## Cu (Fm-3m), +1.6% biaxial strain in the (001) plane
LDA results
mean density of states in a window of roughly ±0.2 eV centred on EF: 0.286 states/eV per atom
average electron speed at the Fermi level: 11.28 10⁵ m/s
energy relative to the unstrained structure: 2.347 meV atom⁻¹
mean in-plane stress σ∥ (positive = tensile): 1.749 GPa

## tetragonal Ca2VNbO6 (P4/mmm, #123)
LDA results
mean density of states in a window of roughly ±0.2 eV centred on EF: 0.325 states/eV per atom
spin polarization P close to the Fermi level: 11.09 %
maximum atom-resolved spin moment: 0.425 Bohr magnetons

## FeClBr, atomically thin sheet
PBEsol results
mean density of states in a window of roughly ±0.2 eV centred on EF: 0.786 states/eV per atom
spin polarization P close to the Fermi level: -100 %
average in-plane Young's modulus Y2D: 40.23 N/m
maximum atom-resolved spin moment: 3.470 Bohr magnetons

## hexagonal TiMoSe2Te2 (P-6m2, #187), -0.8% biaxial strain in the (0001) plane
LDA results
mean density of states in a window of roughly ±0.2 eV centred on EF: 0.577 states/eV per atom

## SrBeTiPb2 (P4/nmm), -0.75% biaxial strain in the (001) plane
PBEsol results
remark: doubtful
mean density of states in a window of roughly ±0.2 eV centred on EF: 0.695 states/eV per atom
maximum atom-resolved spin moment: 0.775 Bohr magnetons

## monoclinic TiPt2PdSi4 (Pm, #6)
PBEsol results
mean density of states in a window of roughly ±0.2 eV centred on EF: 0.571 states/eV per atom

## monoclinic WMnB8 (P2/m, #10), on the lattice of CrMnB8
LDA results
mean density of states in a window of roughly ±0.2 eV centred on EF: 0.232 states/eV per atom
spin polarization P close to the Fermi level: 21.90 %
maximum atom-resolved spin moment: 0.420 Bohr magnetons

## hexagonal CaAgGe (P-62m, #189), +1.5% biaxial strain in the (0001) plane, other dimensions held
r2SCAN results
mean density of states in a window of roughly ±0.2 eV centred on EF: 0.528 states/eV per atom
energy relative to the unstrained structure: 4.009 meV atom⁻¹
mean in-plane stress σ∥ (positive = tensile): 2.017 GPa

## hexagonal ZrN (P6_3/mmc, #194), +1% uniaxial strain along [0001]
PBEsol results
mean density of states in a window of roughly ±0.2 eV centred on EF: 0.278 states/eV per atom

## tetragonal CuO (P4_2/mmc, #131), -2.25% biaxial strain in the (001) plane, other dimensions held
LDA results
mean density of states in a window of roughly ±0.2 eV centred on EF: 0.551 states/eV per atom
average electron speed at the Fermi level: 3.079 10⁵ m/s
energy relative to the unstrained structure: 12.15 meV atom⁻¹
mean in-plane stress σ∥ (positive = tensile): -8.298 GPa

## monoclinic In4AsN3 (Cm, #8)
r2SCAN results
mean density of states in a window of roughly ±0.2 eV centred on EF: 0.090 states/eV per atom

## trigonal Pb2SbAuTe5 (P3m1, #156)
PBEsol results
mean density of states in a window of roughly ±0.2 eV centred on EF: 0.635 states/eV per atom

## CuInTe2 (R-3m)
PBE results
mean density of states in a window of roughly ±0.2 eV centred on EF: 0.595 states/eV per atom
average electron speed at the Fermi level: 6.558 10⁵ m/s

## tetragonal ordered Hf0.5Ti0.5N (P4/mmm, #123)
r2SCAN results
mean density of states in a window of roughly ±0.2 eV centred on EF: 0.415 states/eV per atom
average electron speed at the Fermi level: 7.278 10⁵ m/s

## rock salt TaC (Fm-3m, #225)
PBEsol results
mean density of states in a window of roughly ±0.2 eV centred on EF: 0.313 states/eV per atom
average electron speed at the Fermi level: 9.641 10⁵ m/s

## Pt2Si (P-62m), +1.5% uniaxial strain along [1-100]
PBE results
mean density of states in a window of roughly ±0.2 eV centred on EF: 0.198 states/eV per atom

## monoclinic PtCu3 (C2/m, #12), -2.25% biaxial strain in the (100) plane, other dimensions held
PBEsol+SOC results
mean density of states in a window of roughly ±0.2 eV centred on EF: 0.390 states/eV per atom
average electron speed at the Fermi level: 5.930 10⁵ m/s

## NiHI (P63/mmc)
r2SCAN results
remark: doubtful
mean density of states in a window of roughly ±0.2 eV centred on EF: 0.447 states/eV per atom

## hexagonal BaPtCd (P-6m2, #187)
TPSS results
mean density of states in a window of roughly ±0.2 eV centred on EF: 0.356 states/eV per atom
average electron speed at the Fermi level: 5.834 10⁵ m/s

## AgCu2Al (R-3m), at 16 GPa
PBE results
mean density of states in a window of roughly ±0.2 eV centred on EF: 0.260 states/eV per atom

## C15 ZrZn2 (Fd-3m), at 6 GPa
r2SCAN results
mean density of states in a window of roughly ±0.2 eV centred on EF: 1.212 states/eV per atom
Tm: 1652 K
experimental value: ZrZn2 (fcc, Fd-3m) at ambient pressure: melting point = 1454 K

## YSi2 (P6/mmm)
PBE results
mean density of states in a window of roughly ±0.2 eV centred on EF: 0.586 states/eV per atom

## NiAs-type CrSb (P6_3/mmc, #194), spins alternating (0001) planes
PBEsol results
remark: doubtful
mean density of states in a window of roughly ±0.2 eV centred on EF: 0.315 states/eV per atom
average electron speed at the Fermi level: 2.973 10⁵ m/s

## fcc Ag
revPBE results
mean density of states in a window of roughly ±0.2 eV centred on EF: 0.281 states/eV per atom
average electron speed at the Fermi level: 13.81 10⁵ m/s

## tetragonal TaOsAgZn (P4mm, #99), at 8 GPa
PBEsol results
mean density of states in a window of roughly ±0.2 eV centred on EF: 0.512 states/eV per atom
average electron speed at the Fermi level: 3.952 10⁵ m/s

## ScMnCo (Imma), +1.12% shear strain between [010] and [001]
PBEsol results
remark: not the ground state
mean density of states in a window of roughly ±0.2 eV centred on EF: 0.935 states/eV per atom
spin polarization P close to the Fermi level: 7.24 %
maximum atom-resolved spin moment: 0.868 Bohr magnetons
energy relative to the unstrained structure: 0.464 meV atom⁻¹
shear stress σs: 1.007 GPa

## tetragonal K2SbNbS6 (P4/m, #83), at 6 GPa
PBE results
mean density of states in a window of roughly ±0.2 eV centred on EF: 0.395 states/eV per atom

## cubic MnRh (Pm-3m, #221), +2% biaxial strain in the (001) plane
revPBE results
mean density of states in a window of roughly ±0.2 eV centred on EF: 0.879 states/eV per atom
spin polarization P close to the Fermi level: 79.33 %
maximum atom-resolved spin moment: 3.484 Bohr magnetons
energy relative to the unstrained structure: 7.997 meV atom⁻¹
mean in-plane stress σ∥ (positive = tensile): 4.328 GPa
experimental value: unstrained MnRh (tetragonal CuAu (L1_0) type, P4/mmm): ordered moment = 2.3 μB (for Mn, 77 K, neutron diffraction)

## PtNiSi2 (Pmc21), -3.6% uniaxial strain along [010], other dimensions held
PBEsol results
mean density of states in a window of roughly ±0.2 eV centred on EF: 0.209 states/eV per atom
energy relative to the unstrained structure: 16.57 meV atom⁻¹
uniaxial stress (tension positive): -11.58 GPa

## Al2Cu (P4/mmm)
AM05 results
mean density of states in a window of roughly ±0.2 eV centred on EF: 0.296 states/eV per atom
relative energy E_rel (reference: Fm-3m structure): 137.6 meV atom⁻¹

## α-SnO (P4/nmm), -3.6% biaxial strain in the (001) plane
PBE+D3 results
mean density of states in a window of roughly ±0.2 eV centred on EF: 0.059 states/eV per atom
energy relative to the unstrained structure: 25.04 meV atom⁻¹
mean in-plane stress σ∥ (positive = tensile): -6.368 GPa

## cubic PrB6 (Pm-3m, #221)
PBEsol results
remark: not the ground state
mean density of states in a window of roughly ±0.2 eV centred on EF: 1.318 states/eV per atom
spin polarization P close to the Fermi level: 90.92 %
maximum atom-resolved spin moment: 2.008 Bohr magnetons
experimental value: ordered moment = 1.77 μB (for Pr, 1.74 K, neutron diffraction)